Calculated properties

Q: What does HSE06@PBE give for a nanosheet of monoclinic silver fluorosulfonate (space group C2/m, no. 12) (2 ML)?
A: The ionization energy is 8.09 eV.

Q: What does PBEsol+D3(BJ) give for a nanosheet of rhombohedral dibismuth triselenide (space group R-3m, no. 166) (1 layer thick)?
A: The ionization energy is 5.95 eV.

Task: estimate the PBEsol result for the (0001) surface of Sc2O3 (space group R-3c) (9.4 Å film).
Answer: ionization energy 8.09 eV

Q: What does LAK give for a nanosheet of AlIn3Ga2Se6 (remark: doubtful)?
A: The ionization energy is 6.14 eV.

Q: What does RPBE give for a (110) film of MgO (about 7 Å thick, with Zn for the outermost Mg)?
A: The ionization energy is 5.33 eV.

Task: estimate the revPBE result for scheelite hafnium germanate(001) surface (10.6 Å thick).
Answer: ionization energy 7.30 eV

Q: What does r²SCAN+D4 give for wurtzite cadmium monoxide(11-20) surface (space group P63mc, no. 186) (7.3 Å thick)?
A: The ionization energy is 6.14 eV.

Task: estimate the LDA result for the (11-20) surface of AgGaO2 (space group P3m1) (6.2 Å film).
Answer: ionization energy 6.36 eV

Task: estimate the PBEsol result for the (11-20) surface of AgCuCl2 (space group P3m1) (5.9 Å film).
Answer: ionization energy 5.64 eV

When CdS (P63mc) is measured, the ionisation energy is 7.26 eV (photoemission).
Q: What does PBE give for wurtzite cadmium monosulfide(11-20) surface (space group P63mc, no. 186) (6.3 Å thick)?
A: The ionization energy is 6.09 eV.

Task: estimate the LDA result for a nanosheet of rhombohedral GeBi2Se2Te2 (space group R3m, no. 160) (2 ML) (remark: doubtful).
Answer: ionization energy 5.30 eV

In experiments on WS2 (R3m), the ionisation energy is 5.74 eV (film, 1 layer).
Task: estimate the HSE06 result for a nanosheet of tungstenite (tungsten(IV) sulfide) (space group P63/mmc, no. 194) (3 ML).
Answer: ionization energy 5.63 eV

In the lab, the (110) surface of AlSb (F-43m) shows an ionisation energy of 5.22 eV (single crystal, (110) face, 2e+17 carriers per cm³, 300 K, p-type, photoemission threshold).
Task: estimate the LDA result for zinc blende aluminium antimonide(110) surface (17.4 Å thick).
Answer: ionization energy 5.03 eV

Q: What does HSEsol give for a nanosheet of monoclinic AsP (space group C2, no. 5) (2 ML)?
A: The ionization energy is 4.77 eV.

Q: What does PBE+D4 give for the (11-20) surface of HgCdSTe (space group R3m) (8.9 Å film)?
A: The ionization energy is 5.35 eV.

Q: What does LDA give for rhombohedral ordered ZnS0.5Se0.5(11-20) surface (space group R3m, no. 160) (7.8 Å thick)?
A: The ionization energy is 5.89 eV.

Q: What does AM05 give for the (11-20) surface of Cd5S4Se (space group R3m) (4.2 Å film)?
A: The ionization energy is 5.82 eV.

Q: What does r²SCAN+rVV10 give for the (110) surface of tetragonal zircon BiVO4 (space group I41/amd) (5.2 Å film)?
A: The ionization energy is 8.04 eV.

Q: What does HSE06@PBE give for a nanosheet of rhombohedral PbHgTe2 (space group R3m, no. 160) (1 layer thick) (remark: doubtful)?
A: The ionization energy is 5.60 eV.

Task: estimate the PBE result for monoclinic aluminum orthotantalate(001) surface (space group C2/m, no. 12) (12.3 Å thick).
Answer: ionization energy 6.83 eV

Task: estimate the r²SCAN result for trigonal Ga6AsP2Sb3(10-10) surface (space group P31m, no. 157) (18.7 Å thick).
Answer: ionization energy 4.61 eV

Task: estimate the PBEsol result for the (11-20) surface of LiCaAlF6 (space group P312) (10.0 Å film).
Answer: ionization energy 8.52 eV

Task: estimate the PBE+D3(BJ) result for the (110) surface of β-Ga2O3 (space group C2/m) (12.0 Å film).
Answer: ionization energy 6.77 eV

Q: What does PBEsol+D3(BJ) give for rhombohedral GaAlO3(11-20) surface (space group R3c, no. 161) (4.9 Å thick)?
A: The ionization energy is 6.86 eV.